First-principles data

Task: estimate the HSE06+D3 result for triclinic C8H12S4 (P-1, No. 2).
Answer: calculated smallest direct gap 2.806 eV

Task: estimate the r²SCANh result for MgZrSe2 (P63/mmc).
Answer: calculated smallest direct gap 1.471 eV

Q: What does r²SCAN+rVV10 give for orthorhombic Cd2SiO4 (Pbam, No. 55)?
A: The calculated smallest direct gap is 1.570 eV.

Task: estimate the HSE06+D3(BJ) result for monoclinic Se (C2/c, No. 15) (-0.5% isotropic strain within the (001) plane).
Answer: calculated smallest direct gap 1.820 eV
Measurements on unstrained Se (P3221) find a smallest direct gap of 1.95 eV (at an unstated temperature).

Q: What does SOGGA11-X give for cubic Cs2NaIrO6 (Fm-3m, No. 225)?
A: The calculated smallest direct gap is 3.208 eV.

Q: What does DFT-PBEsol give for In4Hf2SnO12 (P1)?
A: The calculated smallest direct gap is 2.114 eV.

Q: What does r²SCAN+D3(BJ) give for C16H2Br2F10N4 (P-1) (at 6 GPa)?
A: The calculated smallest direct gap is 1.817 eV.

Task: estimate the DFT-r2SCAN result for AgInTe2 (I-42d) (at 4 GPa).
Answer: calculated smallest direct gap 0.728 eV
Experimentally, AgInTe2 (I-42d) at ambient pressure has a smallest direct gap of 1.12 eV (300 K, absorption).

Task: estimate the M06-SX result for Ag3NbS3Se (R3m).
Answer: calculated smallest direct gap 3.246 eV and hole mass (harmonic mean over directions) 0.681 m_e

Q: What does DFT-PBEsol give for orthorhombic BaSrZr2O6 (Amm2, No. 38)?
A: The calculated smallest direct gap is 3.488 eV.

Q: What does PBEsol+D3(BJ) give for C6Cl2N2S4 (P21/c) (at 2 GPa)?
A: The calculated smallest direct gap is 0.778 eV.

Task: estimate the HISS result for Ge2H12Ga2N2 (P21/c).
Answer: calculated smallest direct gap 5.136 eV and hole mass (harmonic mean over directions) 1.358 m_e